Computed values

GeBi2Te4 (space group I-4m2) by MACE-MPA-0 (machine-learned potential) (remark: without LO-TO splitting) -> highest zone-center phonon frequency 106 cm⁻¹ [measured: GeBi2Te4 (R-3m): highest zone-centre phonon = 159.8 cm⁻¹ (single crystal, 4 K, Raman scattering)]
Ni2CoWMoSi4 (space group C2) by HSE06 -> density of states within about 0.4 eV of the Fermi level 0.288 states/eV per atom
In (space group I4/mmm) by r²SCAN+D3(BJ) -> density of states within about 0.2 eV of the Fermi level 0.400 states/eV per atom, mean Fermi velocity 16.38 10⁵ m/s
BiTi (space group Pm-3m) by LDA (remark: doubtful: it includes the strain energy of another functional's geometry) -> formation energy -0.04 eV per atom